Computed values

KCaP (space group P4/nmm) by DFT-PBEsol (remark: without LO-TO splitting) → top zone-centre optical mode 267 cm⁻¹
AgCdNaSiTe4 (space group #82) by PET-OMat-S (machine-learned potential) (remark: without LO-TO splitting) → top zone-centre optical mode 333 cm⁻¹
Co3Ga2Ge2 (cobalt gallium germanide) (space group #71) by PET-OMat-S (machine-learned potential) (remark: without LO-TO splitting) → top zone-centre optical mode 272 cm⁻¹
Ti-Ru compound Ti4Ru (space group #87) by DFT (r2SCAN) (remark: without LO-TO splitting) → top zone-centre optical mode 293 cm⁻¹
CsIrSe2 (cesium iridium selenide) (space group #164) by DFT (r2SCAN) (remark: without LO-TO splitting) → top zone-centre optical mode 210 cm⁻¹
GeSbTe3 (space group #11) by DFT (LDA) (remark: without LO-TO splitting) → top zone-centre optical mode 184 cm⁻¹
B20 GeRu by DFT (r2SCAN) (remark: without LO-TO splitting) → top zone-centre optical mode 299 cm⁻¹
GeNb4S4Si3 (space group #121), on the lattice of Nb4Si3GeSe4 by rVV10 (remark: without LO-TO splitting) → top zone-centre optical mode 451 cm⁻¹
rock-salt InP (space group Fm-3m), -0.75% uniaxial strain along [111] by DFT-PBEsol (remark: without LO-TO splitting) → top zone-centre optical mode 175 cm⁻¹ [lab value: unstrained InP (zinc blende, F-43m): highest zone-centre phonon = 305 cm⁻¹ (single crystal, 300 K, Raman scattering)]
Ti-Rh-Cu compound TiRhCu (space group #15) by DFT (r2SCAN) (remark: without LO-TO splitting) → top zone-centre optical mode 285 cm⁻¹
Hf-Ni-Al compound Hf2NiAl3 (space group #166) by PET-OMat-S (machine-learned potential) (remark: without LO-TO splitting) → top zone-centre optical mode 472 cm⁻¹
MgCd2S3 (magnesium cadmium sulfide) (space group #164) by DFT (r2SCAN) (remark: without LO-TO splitting) → top zone-centre optical mode 323 cm⁻¹